[DFT (LDA)] Mo6AlPt in Pm-3: speed of sound (shear waves, polycrystal) = 3.381 km s⁻¹, Debye temperature (elastic) = 456.9 K
[CHGNet 0.3.0 (machine-learned potential)] Zn3NiTiSiO8 in R3m: speed of sound (shear waves, polycrystal) = 3.070 km s⁻¹, Debye temperature (elastic) = 469.8 K
[PET-OMat-S (machine-learned potential)] Al5PSb4 in Imm2: speed of sound (shear waves, polycrystal) = 2.822 km s⁻¹, Debye temperature (elastic) = 307.2 K
[PET-OMat-S+D3(BJ) (machine-learned potential)] Zn3Mg3Hg2S4Se4 in P1: speed of sound (shear waves, polycrystal) = 1.985 km s⁻¹, Debye temperature (elastic) = 231.6 K
[rigid-ion Morse (force field)] barium strontium tin oxide Ba3SrSn4O12 in Pmm2 (remark: doubtful): speed of sound (shear waves, polycrystal) = 3.631 km s⁻¹, Debye temperature (elastic) = 499.3 K
[PET-OMAD-S (machine-learned potential)] HfZr3Si4Se2S2 in I4mm: speed of sound (shear waves, polycrystal) = 3.486 km s⁻¹, Debye temperature (elastic) = 445.7 K
[DFT-PBE] intermetallic Sr3CaHg2Sn2 in P-4m2: speed of sound (shear waves, polycrystal) = 1.980 km s⁻¹, Debye temperature (elastic) = 204.9 K
[PET-MAD-S 1.6+D3(BJ) (machine-learned potential)] YSc4AlN6 in Pm: speed of sound (shear waves, polycrystal) = 5.527 km s⁻¹, Debye temperature (elastic) = 807.9 K
[MACE-MPA-0 (machine-learned potential)] Zn2Mg2S3Te in Amm2: speed of sound (shear waves, polycrystal) = 2.316 km s⁻¹, Debye temperature (elastic) = 267.9 K
[MACE-MPA-0 (machine-learned potential)] Sr3CaMg8 in P3m1: speed of sound (shear waves, polycrystal) = 2.690 km s⁻¹, Debye temperature (elastic) = 283.7 K
[DFT (r2SCAN)] InGaPAs in Pm: speed of sound (shear waves, polycrystal) = 2.810 km s⁻¹, Debye temperature (elastic) = 321.9 K
[PET-OMat-S+D3(BJ) (machine-learned potential)] Na4SeS5 in Cm: speed of sound (shear waves, polycrystal) = 2.164 km s⁻¹, Debye temperature (elastic) = 263.1 K
[DFT-PBE] aluminum gallium antimonide Al3GaSb4 in P-43m: speed of sound (shear waves, polycrystal) = 2.572 km s⁻¹, Debye temperature (elastic) = 273.1 K
[DFT-PBE] indium aluminum gallium oxide In2AlGaO6 in R3: speed of sound (shear waves, polycrystal) = 3.494 km s⁻¹, Debye temperature (elastic) = 519.6 K
[DFT-PBE] cesium strontium lead fluoride Cs2SrPbF6 in Fm-3m: speed of sound (shear waves, polycrystal) = 1.885 km s⁻¹, Debye temperature (elastic) = 220.6 K
[SevenNet-0 (machine-learned potential)] ZnMgSi2O6 in I222: speed of sound (shear waves, polycrystal) = 3.373 km s⁻¹, Debye temperature (elastic) = 465.5 K
[MACE-MPA-0 (machine-learned potential)] Hf2ZrVN4 in Cmmm: speed of sound (shear waves, polycrystal) = 3.398 km s⁻¹, Debye temperature (elastic) = 504.7 K
[PET-OMAD-S+D3(BJ) (machine-learned potential)] Sr4SeS3 in Pm-3m: speed of sound (shear waves, polycrystal) = 2.834 km s⁻¹, Debye temperature (elastic) = 314.8 K
[PET-OMAD-S (machine-learned potential)] Sn3Ge6SeS5Te3 in P31m: speed of sound (shear waves, polycrystal) = 1.990 km s⁻¹, Debye temperature (elastic) = 230.5 K
[PET-OMAD-S (machine-learned potential)] InGa3P2As2 in Pm: speed of sound (shear waves, polycrystal) = 2.716 km s⁻¹, Debye temperature (elastic) = 318.1 K
[PBE+U] Zn2Ga2InAlO8 in C2/m: speed of sound (shear waves, polycrystal) = 3.644 km s⁻¹, Debye temperature (elastic) = 542.1 K
[optB88-vdW] intermetallic TaNb in Pm-3m: speed of sound (shear waves, polycrystal) = 1.829 km s⁻¹, Debye temperature (elastic) = 234.6 K [experiment: TaNb (alloy, Im-3m): Debye temperature 239 K (calorimetric, T³ term of normal-state heat capacity)]
[DFT-PBEsol] Th2AsPTe2 in P-4m2: speed of sound (shear waves, polycrystal) = 2.133 km s⁻¹, Debye temperature (elastic) = 239.7 K
[rigid-ion Morse (force field)] manganese zirconium tin oxide Mn2ZrSnO6 in R3 (remark: not the ground state): speed of sound (shear waves, polycrystal) = 3.989 km s⁻¹, Debye temperature (elastic) = 576.2 K